At the r2SCAN level, rhombohedral K3AgC4N4 in #161 (remark: without LO-TO splitting) shows a highest-frequency Γ mode without LO–TO splitting of 2154 cm^-1. At the r2SCAN level, trigonal Mg2Cd4S3Se3 in #156 (-1% biaxial strain in the (0001) plane) (remark: without LO-TO splitting) shows a highest-frequency Γ mode without LO–TO splitting of 371 cm^-1. According to EAM (force field), orthorhombic Ag4Al in #71 (at 15 GPa) (remark: without LO-TO splitting) has a highest-frequency Γ mode without LO–TO splitting of 296 cm^-1. At the PBEsol level, tetragonal WCo3Al2 in #123 (+1.5% biaxial strain in the (001) plane) (remark: without LO-TO splitting) shows a highest-frequency Γ mode without LO–TO splitting of 388 cm^-1. At the r2SCAN level, monoclinic Rb2TlInBr4 in #10 (on the lattice of K2TlInBr4) (remark: without LO-TO splitting) shows a highest-frequency Γ mode without LO–TO splitting of 104 cm^-1. According to PBEsol, Ba6S5Te in C2/m (+2.25% shear strain between [001] and [010]) (remark: without LO-TO splitting) has a highest-frequency Γ mode without LO–TO splitting of 217 cm^-1. At the rVV10 level, trigonal tin diiodide in #156 (+1.12% shear strain between [0001] and [1-100]) (remark: without LO-TO splitting) shows a highest-frequency Γ mode without LO–TO splitting of 143 cm^-1. At the MACE-MPA-0 (machine-learned potential) level, cubic TiVCr4 in #216 (remark: without LO-TO splitting) shows a highest-frequency Γ mode without LO–TO splitting of 316 cm^-1. At the PBEsol level, tetragonal SrMnCoP2 in #119 (on the lattice of SrMnIrP2) (remark: without LO-TO splitting) shows a highest-frequency Γ mode without LO–TO splitting of 382 cm^-1. According to SevenNet-l3i5 (machine-learned potential), orthorhombic CoMo3 in #71 (+1% uniaxial strain along [001]) (remark: without LO-TO splitting) has a highest-frequency Γ mode without LO–TO splitting of 222 cm^-1. At the PBEsol level, hexagonal CoPd5 in #189 (+1.5% biaxial strain in the (10-10) plane) (remark: without LO-TO splitting) shows a highest-frequency Γ mode without LO–TO splitting of 218 cm^-1. According to HISS, tetragonal LuInV2O8 in #119 (remark: without LO-TO splitting) has a highest-frequency Γ mode without LO–TO splitting of 995 cm^-1. According to PBEsol, trigonal SbAl3P4 in #156 (remark: without LO-TO splitting) has a highest-frequency Γ mode without LO–TO splitting of 443 cm^-1. At the HISS level, cubic CrSn4 in #229 (on the lattice of CrAl4) (remark: without LO-TO splitting) shows a highest-frequency Γ mode without LO–TO splitting of 462 cm^-1. According to LDA, CoGaGe in F-43m (remark: without LO-TO splitting) has a highest-frequency Γ mode without LO–TO splitting of 236 cm^-1. According to PBEsol, orthorhombic Sr2AgMg in #38 (remark: without LO-TO splitting) has a highest-frequency Γ mode without LO–TO splitting of 209 cm^-1. According to r²SCAN+D3(BJ), monoclinic indium(II) selenide in #12 (-1.5% uniaxial strain along [001]) (remark: doubtful: it relaxed to a cell whose proportions differ from the given one's by over 8%; without LO-TO splitting) has a highest-frequency Γ mode without LO–TO splitting of 221 cm^-1. When unstrained InSe (gamma (layered), R3m) is measured, the highest zone-centre phonon is 227 cm⁻¹ (Raman). According to PET-OMat-S (machine-learned potential), tetragonal TaZnAg in #129 (remark: without LO-TO splitting) has a highest-frequency Γ mode without LO–TO splitting of 180 cm^-1. At the SevenNet-0 (machine-learned potential) level, trigonal Cd2Be2SSe3 in #156 (remark: without LO-TO splitting) shows a highest-frequency Γ mode without LO–TO splitting of 578 cm^-1. At the PET-OMat-S (machine-learned potential) level, rhombohedral Al5P2As2N in #160 (remark: without LO-TO splitting) shows a highest-frequency Γ mode without LO–TO splitting of 678 cm^-1. At the SevenNet-l3i5+D3(BJ) (machine-learned potential) level, LiZnAsO4 in I-4 (on the lattice of LiZnPO4) (remark: without LO-TO splitting) shows a highest-frequency Γ mode without LO–TO splitting of 802 cm^-1. According to PET-OMat-S (machine-learned potential), PbGe5Si2 in Pmm2 (remark: without LO-TO splitting) has a highest-frequency Γ mode without LO–TO splitting of 370 cm^-1. According to EAM (force field), Zr8Fe3Ni in P422 (remark: doubtful: it relaxed to a cell whose proportions differ from the given one's by over 8%; without LO-TO splitting) has a highest-frequency Γ mode without LO–TO splitting of 268 cm^-1. At the SevenNet-0 (machine-learned potential) level, K2MgGeSe4 in I-42m (remark: without LO-TO splitting) shows a highest-frequency Γ mode without LO–TO splitting of 271 cm^-1.